DFT-LDA gives WMo2VS8 (space group Pmm2) a volume of 16.6 Å3/atom.
Experiment gives ClRb (Fm-3m) at ambient pressure a volume of 35.63 Å³/atom (diffraction). DFT-LDA predicts that B1 ClRb (under 3 GPa pressure) has a volume of 29.2 Å3/atom.
DFT (PBE) gives Hf3N4Ti (space group P21/m) a density of electronic states g(E) within roughly 0.4 eV on either side of the Fermi level of 0.323 states/eV per atom.
SCAN gives MoFeP2 (space group P-3m1) an E_form of -0.43 eV per atom.
MACE-MPA-0 (machine-learned potential) gives BrI2PbTl (space group Pmmm) a volume of 44.8 Å3/atom.
r2SCAN meta-GGA gives Co2Si2Zr (space group I4/mmm) (under biaxial strain of -1% in the (110) plane) a computed energy band gap of 0.00 eV.
rSCAN gives AlAsB3P3 (space group P3m1) (remark: doubtful: it includes the strain energy of another functional's geometry) an E_form of -0.24 eV per atom.
PW91 predicts that Ir5PtW6 (space group Pmm2) (under 10 GPa pressure) has a volume of 14.9 Å3/atom.
Experiment gives O2Si (P3221) at ambient pressure a highest zone-centre phonon of 1157 cm⁻¹ (1.5 K, infrared reflectivity fit). DFT (PBEsol) gives quartz (O2Si) (space group P3221) (under 1.5 GPa pressure) (remark: without LO-TO splitting) a highest optical phonon frequency at Γ of 1133 cm⁻¹.
DFT-LDA predicts that AsGa2P (space group Cmm2) (uniaxially strained by -1% along [100]) has a CBM effective mass of 0.06 m0.
RPBE gives C2TaV (space group P-6m2) (under 3 GPa pressure) a computed energy band gap of 0.00 eV.
Experimentally, CdS (F-43m) has a highest zone-centre phonon of 246 cm⁻¹ (film, 4.1 nm, 100 K, in situ resonant Raman). DFT (PBEsol) gives wurtzite CdS (space group P63mc) (remark: without LO-TO splitting) a highest optical phonon frequency at Γ of 295 cm⁻¹.
Measurements on O3W (P4/ncc) find a volume of 13.74 Å³/atom (diffraction). PET-OMat-S (machine-learned potential) predicts that tetragonal O3W (space group P4/ncc) has a volume of 14.3 Å3/atom.
r2SCAN meta-GGA gives a free-standing 2D crystal of STeTi (in the HfSTe lattice) (remark: doubtful) an electron affinity (EA) of 4.87 eV.
Measurements on LaO3Y (Pnma) find a static permittivity of 29 (film, La2O3 and Y2O3 combined 1:1). DFT (PBE) gives LaO3Y (space group P3m1) a static dielectric constant of 24.3.
MACE-MPA-0 (machine-learned potential) gives GeSi6 (space group R3m) (-1% biaxial strain in the (0001) plane) an energy relative to the unstrained structure of 2.522 meV per atom and an average in-plane stress (σ_xx + σ_yy)/2 (tensile > 0) of -1.970 GPa.
Measurements on unstrained Ga2Th (I41/amd) find a volume of 21.95 Å³/atom (diffraction). DFT (PBEsol) predicts that Ga2Th (space group I41/amd) (under biaxial strain of -0.8% in the (001) plane) has a volume of 21.3 Å3/atom.
DFT (PBEsol) predicts that Mg4Ag3Au (space group Im-3m) (-1.5% biaxial strain in the (001) plane) (remark: doubtful: the k-mesh, or the interpolation on it, may be too coarse) has an energy relative to the unstrained structure of 2.359 meV per atom and an average in-plane stress (σ_xx + σ_yy)/2 (tensile > 0) of -0.942 GPa.
As measured, AlP (F-43m) at ambient pressure has an electronic permittivity of 7.54. DFT (PBEsol) gives 2H-AlP (under 1 GPa pressure) a lowest Γ-point phonon frequency excluding acoustic modes (imaginary reported as negative) of 95.79 cm⁻¹ and an average high-frequency dielectric constant of 8.401.
DFT (PBE) gives Al3AsP2 (space group I-4m2) an incompressibility of 77 GPa.
DFT (PBEsol) gives TlCuO (space group Cmcm) (on the lattice of CsCuO) a mean NN distance of 2.175 Å.
When Li3Au (Fm-3m) is measured, the volume is 15.64 Å³/atom (diffraction). MACE-MPA-0 (machine-learned potential) predicts that Li3Au (space group Fm-3m) has a volume of 15.6 Å3/atom.
DFT (PBEsol) gives Au2CuSn3 (space group P63/mcm) (+3% biaxial strain in the (0001) plane) (remark: doubtful) a shortest center-to-vertex distance in the Cu coordination polyhedron of 2.654 Å and a maximum first-shell Cu–neighbour separation r_max of 2.726 Å.
WC gives In3O6Sc (space group R32) (ordered R32 structure with 50% unlike-atom pairs) (remark: doubtful) a hole effective mass m_h* harmonically averaged over directions of 1.929 m0.
DFT (PBEsol) predicts that KNaNiF4 (space group I4mm) has an E_form of -2.28 eV per atom.
HSE06 hybrid DFT gives Al2Cl2Cu2PSb (space group C2) a computed lowest direct band-gap energy E_dir of 2.312 eV.
DFT (PBE) gives a free-standing 2D crystal of S2Se2SnTi (isotropic in-plane strain of +1.5%) a mean NN distance of 2.559 Å, a thickness excluding van der Waals radii of 3.199 Å, a shortest center-to-vertex distance in the Ti coordination polyhedron of 2.468 Å and a maximum first-shell Ti–neighbour separation r_max of 2.643 Å.
rev-vdW-DF2 predicts that ScTaSe2Te2 (space group P3m1) (+2% uniaxial strain along [11-20], other dimensions held) (remark: doubtful: the k-mesh, or the interpolation on it, may be too coarse) has a density of electronic states g(E) within roughly 0.2 eV on either side of the Fermi level of 0.650 states/eV per atom.
r2SCAN meta-GGA gives Ba2N2O12Si6Sr (space group P3) (under 3 GPa pressure) a volumetric change of -3.640 %.
Experiment gives HfNiSn (F-43m) a density of 10.5 g/cm³ (AgAsMg type, powder, X-ray density) and a = 6.08 Å (half-Heusler, synchrotron powder XRD). DFT-LDA gives half-Heusler HfNiSn (space group F-43m) a volumetric mass density of 10.98 g cm⁻³, a mean NN distance of 2.595 Å, a lattice parameter along the a axis of 5.994 Å and an average distance from the Ni site to its 8 nearest neighbors of 2.595 Å.
PBE+D3(BJ) predicts that H4MgO4Zn (space group P2/m) ((100) biaxial strain, ε_∥ = +2.4%, ε_⊥ = 0) (remark: without LO-TO splitting) has a highest optical phonon frequency at Γ of 3712 cm⁻¹.
GFN1-xTB (tight binding) gives Co3Ni2Si10 (space group C2/m) (applied [010]–[001] shear of +2.25%) an energy relative to the unstrained structure of 0.662 meV per atom and a σ_shear of 0.659 GPa.